DFT results

PBEsol+DMFT gives Ba2FePbN6 in P4/mmm a maximum long-time d-shell magnetic moment in the paramagnetic phase of 1.249 Bohr magnetons and a largest instantaneous d-shell magnetic moment of 2.092 Bohr magnetons.
PET-OMat-S (machine-learned potential) gives ordered Hf0.75Ti0.25Fe2 in R3m a GH of 66.83 GPa, an aggregate Young's modulus Y (VRH) of 167.7 GPa, a single-crystal elastic constant C11 of 208.2 GPa, a single-crystal elastic constant C12 of 70.09 GPa, a single-crystal elastic constant C13 of 63.07 GPa and a single-crystal elastic constant C33 of 215.6 GPa.
PBEsol gives FeCuS3 in R-3 a heat of formation of -0.32 eV atom⁻¹.
PBEsol predicts that LaPd2P in Cmmm has a calculated bandgap energy of 0.00 eV.
In the lab, C3S8 (P-1) at ambient pressure shows a volume of 20.98 Å³/atom (diffraction). HSE06+D3(BJ) gives C3S8 in P-1 (at 4.5 GPa) a V/N of 16.6 Å³/atom.
Experiment gives Cu3Se2 (P-421m) at ambient pressure a volume of 17.54 Å³/atom (diffraction). HSE06 gives Cu3Se2 in R32 (at 8 GPa) a V/N of 15.6 Å³/atom.
SOGGA gives Pb3SnS2Se2 in Pmm2 (+1.5% [100] uniaxial strain) a V/N of 26.2 Å³/atom.
r²SCAN+D3(BJ) gives Zr2GeBiTe2 in P-4m2 a V/N of 23.8 Å³/atom.
r2SCAN gives Ga2AsSb in Fdd2 (I-42d order) a V/N of 25.6 Å³/atom.
r2SCAN gives PbGe2Si5 in Pmm2 (at 2 GPa) a strong-absorption onset (α = 10 μm⁻¹) of 1.937 eV, a reflectance at 589 nm of 43.02 %, a refractive index at 193 nm of 0.936 and a 193 nm extinction coefficient of 2.709.
PBEsol gives In4GaN4As in I-4m2 a density of states within about 0.2 eV of the Fermi energy of 0.157 states/eV per atom.
PET-OMat-S (machine-learned potential) predicts that CoNi4Fe3 in Cmm2 has a lowest optical phonon frequency at Γ (imaginary shown as negative) of 117.4 cm^-1.
r2SCAN predicts that Ca2Ni3CuGaSi in P3m1 has an incompressibility of 78 GPa.
r2SCAN gives RhPdAs in P-62m (-1% [0001] uniaxial strain) a V/N of 14.8 Å³/atom.
LDA gives In7PN4Sb2 in R3m (remark: doubtful: it includes the strain energy of another functional's geometry) a heat of formation of 0.03 eV atom⁻¹.
HSE06 predicts that KUCuS3 in Cmcm (+1.5% axial strain along [001] at fixed cross-section) (remark: doubtful) has a calculated bandgap energy of 2.18 eV.
r2SCAN gives CrV3C2N2 in P-6m2 a total magnetic moment per atom of 0.37 μB per atom.
r2SCAN gives Ta3Fe5 in R32 a volumetric mass density of 12.27 g/cc, a mean nearest-neighbor separation of 2.460 Å, an a-axis lattice constant of 6.722 Å, a c lattice constant of 8.533 Å and a mean distance between the Fe site and its first-shell neighbors of 2.755 Å.
r2SCAN predicts that PdNi7Ge4 in P-3m1 (remark: doubtful: it includes the strain energy of another functional's geometry) has a heat of formation of -0.26 eV atom⁻¹.
PBEsol gives MgCdZn2O4 in Pm (+1% biaxial strain in the (010) plane) (remark: doubtful: the k-mesh, or the interpolation on it, may be too coarse) a ⟨ε∞⟩ of 5.228.
r2SCAN predicts that CdHg4SeTe4 in Imm2 has a GH of 13.92 GPa, an aggregate Young's modulus Y (VRH) of 37.57 GPa, a polycrystalline Poisson's ratio ν (Hill average) of 0.350, a longitudinal sound velocity vl (polycrystalline) of 2.871 km/s, a vt (polycrystal) of 1.379 km/s and a θD from the mean sound velocity of 142.3 K.
PET-MAD-S 1.6 (machine-learned potential) predicts that Au5Cu3 in I4mm has a V/N of 15.5 Å³/atom.
PET-OMat-S (machine-learned potential) predicts that Nb4Ga3 in I4/mmm has a heat of formation of -0.16 eV atom⁻¹.
HSE06 gives EuMg2Ge2 in I4/mmm a total magnetic moment per atom of 1.43 μB per atom.
HSE06 gives ordered Ge0.5Si3.5C in R3m (-1.5% biaxial strain parallel to (11-20)) a calculated bandgap energy of 0.00 eV.
PBEsol gives MgMn2SSe2 in Imm2 (lattice parameters set to MgZn2SSe2 values) a total magnetic moment per atom of 1.64 μB per atom.
r2SCAN gives YNi2Zn in Pmma ([100]–[001] shear strain: +1.2%) a density of states within about 0.2 eV of the Fermi energy of 0.673 states/eV per atom, an elastic strain energy of 0.080 meV atom⁻¹ and a shear stress of 0.199 GPa.
MACE-MPA-0 (machine-learned potential) gives Bi2Au2Sn in P3m1 (remark: doubtful: it relaxed to a cell whose proportions differ from the given one's by over 8%) a single-crystal elastic constant C11 of 47.59 GPa, a single-crystal elastic constant C12 of 43.24 GPa, a single-crystal elastic constant C13 of 37.66 GPa, a single-crystal elastic constant C33 of 49.80 GPa and a single-crystal elastic constant C44 of 14.36 GPa.
PBEsol gives Ti2SiN in R-3m a V/N of 12.3 Å³/atom.
In experiments on Ga2Te3 (sphalerite, F-43m), the band gap is 1.35 eV (298 K). GW (G0W0@r²SCAN) predicts that Ga2Te3 in P61 has a calculated bandgap energy of 1.62 eV.
PBEsol gives Co2NiCuAl4 in Pmm2 (remark: without LO-TO splitting) a top zone-centre optical mode of 371 cm^-1.
PBEsol gives BaAlGeH in P3m1 (+0.5% [0001] uniaxial strain) a lowest optical phonon frequency at Γ (imaginary shown as negative) of 108.6 cm^-1.